Boltzmann equation in PET-MAD, on a structure that the potential relaxed and DFT didn't predicts that Cs₂AgCdGaSe₄ (space group Pbcn) (temperature: 300) has a mean lattice thermal conductivity at 300 K by the Boltzmann equation in a learned potential of 0.46 W/(m K), a lattice thermal conductivity in its best direction at 300 K by the Boltzmann equation in a learned potential of 0.50 W/(m K), a lattice thermal conductivity in its worst direction at 300 K by the Boltzmann equation in a learned potential of 0.42 W/(m K), a ratio of the best direction's lattice thermal conductivity to the worst's at 300 K by the Boltzmann equation in a learned potential of 1.18, a mean lattice thermal conductivity with one isotope of each element at 300 K by the Boltzmann equation in a learned potential of 0.47 W/(m K) and a mean width of the phonons, as a share of their frequency, at 300 K by the Boltzmann equation in a learned potential of 5.33 %.

r2SCAN+D4 gives wurtzite HgSe a volume of 29.2 Å³ per atom. Measurements on HgSe (F-43m) find a volume of 28.07 Å³/atom (diffraction).

r2SCAN+D4 with independent particles and HSE06's gap, where absorption reaches 1 per μm predicts that GaGeSe (space group P-3m1) has a photon energy at which absorption reaches 1 per μm of 1.05 eV.

phonons alone in r2SCAN, at 300 K predicts that ScZrN₂ (space group P4/mmm) (spin-orbit: if heavy) has a phonon-limited resistivity at 300 K in r2SCAN, with any correction for spin-orbit coupling of 17.64 μΩ cm and a mean free path of electrons at 300 K in r2SCAN, with any correction for spin-orbit coupling of 8.5 nm.

hybrid DFT (HSE06) gives SiO₂ (space group Cc) a calculated least direct gap of 7.56 eV. When SiO2 (P42/mnm) is measured, the optical gap is 8.75 eV (single crystal, 290 K, optical absorption threshold).

r2SCAN+U, with HSE06's ε∞ predicts that SrGdTiVO6 (space group P21) has a highest vibration at Γ, with the longitudinal shift of 765 cm⁻¹ and a largest principal refractive index of 2.26.

r2SCAN+rVV10 gives Cs2InSb2 (space group Cmcm) a bulk modulus of 13 GPa.

linear response in r2SCAN gives LaFeSi3 (space group I4mm) an electron-phonon coupling λ of 0.34.